Computed values

Within MACE-MPA-0 (machine-learned potential), ScGa2AlO6 (Cm) is found to have an E_f of -2.70 eV atom⁻¹.
Within r2SCAN, CsRbAgInI6 (F-43m) (remark: doubtful: it includes the strain energy of another functional's geometry) is found to have an E_f of -1.14 eV atom⁻¹.
HfSnW2N4O4 (Cm) was studied in r2SCAN (remark: doubtful: it includes the strain energy of another functional's geometry), where its E_f equals -1.45 eV atom⁻¹.
Within PBE, NaLaRu2O6 (P4/mmm) is found to have an E_f of -1.66 eV atom⁻¹.
ZrSn3Te8 (P-3m1) was studied in rVV10, where its E_f equals -0.27 eV atom⁻¹.
Within SevenNet-0 (machine-learned potential), CsGe (Cmcm) is found to have an E_f of -0.18 eV atom⁻¹.
La2AuAgSb4 (P-4m2) was studied in revPBE, where its E_f equals -0.73 eV atom⁻¹.
Hf3Ti5Si8 (Pm) was studied in PBE, where its E_f equals -0.77 eV atom⁻¹.
Within revPBE, CdPbSSe (P3m1) (remark: doubtful: it includes the strain energy of another functional's geometry) is found to have an E_f of -0.50 eV atom⁻¹.
PbB2SiO6 (R-3) was studied in PBE, where its E_f equals -2.24 eV atom⁻¹.
Mg2Co3Ni3C2 (Pmmm) was studied in PBEsol, where its E_f equals -0.12 eV atom⁻¹.
Zr4As5P3 (Pm) was studied in revPBE (remark: doubtful: it includes the strain energy of another functional's geometry), where its E_f equals -0.84 eV atom⁻¹.
In the lab, KS (P-62m) shows a formation enthalpy of -432.2 kJ/mol for K2S2, or -1.12 eV/atom (298 K). Within PBE, KS (P-62m) is found to have an E_f of -0.94 eV atom⁻¹.
Within PET-OMat-S (machine-learned potential), ZrSi5Ge6 (P3m1) is found to have an E_f of 0.10 eV atom⁻¹.
Within PBE, InGaAl5As7 (Cm) is found to have an E_f of -0.43 eV atom⁻¹.
Within PBE, Pd5CuSn6 (P-3m1) is found to have an E_f of -0.42 eV atom⁻¹.
Ag2Nb8O21 (C2/m) was studied in SevenNet-l3i5 (machine-learned potential), where its E_f equals -2.25 eV atom⁻¹.
Within LDA, MnCoB2 (Pmn21) (remark: doubtful: it includes the strain energy of another functional's geometry) is found to have an E_f of -0.52 eV atom⁻¹.
Experimentally, PtFe (P4/mmm) has a formation enthalpy of -45.9 kJ/mol, or -0.238 eV per atom (give or take 0.02). PtFe (Pm-3m) was studied in LDA (remark: not the ground state), where its E_f equals 0.05 eV atom⁻¹.
Within vdW-DF-C09, Cd3AsSb (Pm-3m) is found to have an E_f of 0.42 eV atom⁻¹.
GeTi2O6 (C2) was studied in PBEsol, where its E_f equals -2.59 eV atom⁻¹.
Sr2FeSi2O7 (P-421m) was studied in PBE+U, where its E_f equals -3.13 eV atom⁻¹.
HfV2N3 (I4/mmm) was studied in PBE (remark: doubtful: it includes the strain energy of another functional's geometry), where its E_f equals -1.39 eV atom⁻¹.
Within PBE, TiPtS2Se2 (Pm) (remark: doubtful: it includes the strain energy of another functional's geometry) is found to have an E_f of -0.76 eV atom⁻¹.